Calculated properties

digold sulfide [#224]; AM05 (remark: without LO-TO splitting); highest optical phonon frequency at Γ 403 cm-1
MoSeTe [#187], -2.25% biaxial strain in the (0001) plane; DFT-LDA; calculated band-gap energy 0.3 eV
2H delafossite copper(I) gallium oxide; DFT (PBEsol); V/N 11 Å3/atom; vs measured: CuGaO2 (R-3m): volume = 11.32 Å³/atom (diffraction)
sinoite (disilicon dinitride oxide), -3% biaxial strain in the (001) plane, other dimensions held; PW91; calculated band-gap energy 5.5 eV
NiPSe3 [R-3]; rev-vdW-DF2 (remark: not the ground state); enthalpy of formation -0.1 eV per atom
ordered Ga0.5Al0.5N [#156], -3% biaxial strain in the (0001) plane, other dimensions held; GLLB-SC; directionally averaged hole effective mass (harmonic mean) 0.792 m0
Fe4PtNi3 [P4/mmm], +6.75% shear strain between [001] and [110]; EAM (force field); E(ε) − E(0) 15.78 meV atom⁻¹; shear stress 6.487 GPa
Pt3TeS2Se3, 2D sheet, -2% biaxial strain in its plane; DFT (PBEsol); nearest-neighbor distance averaged over all atoms 2.442 Å; thickness t measured between outermost atomic centres 2.891 Å; min. S–1NN distance 2.379 Å; first-shell S bond distance (max.) 2.379 Å
ordered Zr0.5Ti0.5Si [#31]; DFT (PBE); unit-cell parameter a 3.729 Å; cell parameter along the b axis 6.768 Å; c-axis length 5.184 Å; D_calc 4.956 g/cm³; nearest-neighbor distance averaged over all atoms 2.545 Å; min. Zr–1NN distance 2.705 Å
fluorite-type cobalt disilicide [#225]; PW91; total density of states (TDOS) at EF 0.355 states/eV per atom; ⟨vF⟩ 7.362 10⁵ m/s
GaIn2N3 [#156]; DFT (PBE); V/N 15 Å3/atom
ZnZr2NiIn [Cmmm]; PET-OMat-S (machine-learned potential); V/N 18 Å3/atom
ordered In0.5Ga0.25Al0.25P0.5As0.5 [#6]; HSE06@PBE; calculated minimum direct energy gap 1.127 eV
B2 NiMn; r2SCAN meta-GGA; D(E) averaged from about 0.2 eV below to about 0.2 eV above EF 0.521 states/eV per atom; spin polarization P close to the Fermi level -42.78 %; maximum atom-resolved spin moment 3.807 μB
ordered NbMoS1.5Se2.5 [#156]; PBE+D3(BJ); enthalpy of formation -0.9 eV per atom
diantimony tritelluride, 2D sheet; HSE06 hybrid DFT; E_vac − E_VBM 5.2 eV